InGaSe3 (P31c) by r²SCAN+rVV10 -> average volume per atom 26.2 A^3/atom
Mg3TeO6 (Pna21) by r2SCAN -> average volume per atom 11.1 A^3/atom
orthorhombic Sr₃Cl₂F₄ (#38) by r²SCAN+rVV10 -> average volume per atom 17.7 A^3/atom
triclinic Ca₄NiAu₇ (#1) by r2SCAN -> average volume per atom 21.6 A^3/atom
trigonal Li₃Ag₁₄GaBr₁₈ (#157) by r²SCAN+D4 -> average volume per atom 27.7 A^3/atom
triclinic Na₂Al₂Si₂Te₂Se₅S (#1) by r²SCAN+rVV10 -> average volume per atom 27.6 A^3/atom
monoclinic Tl₄HfS₄ (#14) by r²SCAN+rVV10 -> average volume per atom 28.7 A^3/atom; vs observed: Tl4HfS4 (P-1): volume = 26.25 Å³/atom (296 K, diffraction)
orthorhombic Ba₃Ge₄S (#62) by HSEsol -> average volume per atom 29.6 A^3/atom
rhombohedral RuPt₄ (#166) by r2SCAN -> average volume per atom 14.9 A^3/atom
SbB3S6 (R3) by r²SCAN+rVV10 -> average volume per atom 17.7 A^3/atom
trigonal Li₄CaSi₂S₂ (#164) by r2SCAN -> average volume per atom 17.9 A^3/atom
glaserite-type thallium molybdate (#164) by r2SCAN -> average volume per atom 19.8 A^3/atom; vs observed: volume = 19.68 Å³/atom (350 K, diffraction)
chalcopyrite cadmium silicon arsenide (#122) by r2SCAN -> average volume per atom 23.9 A^3/atom
monoclinic Ba₃AgWO₆F (#4) by r2SCAN -> average volume per atom 16.5 A^3/atom
orthorhombic LiBiCuSbS₄ (#31) by r²SCAN+D4 -> average volume per atom 21.6 A^3/atom
rhombohedral Rb₁₂Sc₃In₁₁O₂₆ (#146) by r2SCAN -> average volume per atom 15.5 A^3/atom
tetragonal Li₂NpGe₂ (#139) by r2SCAN -> average volume per atom 19.0 A^3/atom
tetragonal MgAl₂GeAs₄ (#121) by r2SCAN -> average volume per atom 23.7 A^3/atom
Cd3B4O9 (Cmm2) by HSE06 -> average volume per atom 9.2 A^3/atom
trigonal Ga₂ZrSe₂S₂ (#156) by HSE06 -> average volume per atom 27.0 A^3/atom
cubic Ca₄Ir₇As₆ (#229) by r2SCAN -> average volume per atom 17.1 A^3/atom
triclinic Bi₂Mg₆O₉ (#2) by r²SCAN+U -> average volume per atom 11.6 A^3/atom
Cu2MoO4 (I41/a) by r²SCAN+U -> average volume per atom 19.0 A^3/atom
BaNb2CO3 (I4/mmm) by r2SCAN -> average volume per atom 14.1 A^3/atom
trigonal LiHgAl₃Si₃O₁₂ (#147) by r2SCAN -> average volume per atom 12.6 A^3/atom
CsFeO2 (P213) by PBEsol -> average volume per atom 18.0 A^3/atom
monoclinic SrZr₄N₆ (#10) by r2SCAN -> average volume per atom 14.8 A^3/atom
monoclinic arsenic telluride by r²SCAN+D4 -> average volume per atom 29.6 A^3/atom; vs observed: volume = 28.25 Å³/atom (diffraction)
orthorhombic CsK₃Li₄Ba₂Ni₂As₄S₄ (#59) by r²SCANh -> average volume per atom 23.8 A^3/atom
trigonal Ca₂₆CdC₂₇Se₉ (#156) by B3LYP -> average volume per atom 19.5 A^3/atom
orthorhombic Cs₃YAs₂ (#72) by r2SCAN -> average volume per atom 43.8 A^3/atom
SiC (Pnma) by HSE06 -> average volume per atom 10.4 A^3/atom; vs observed: SiC (24-layer polytype, R3m): volume = 10.37 Å³/atom (diffraction)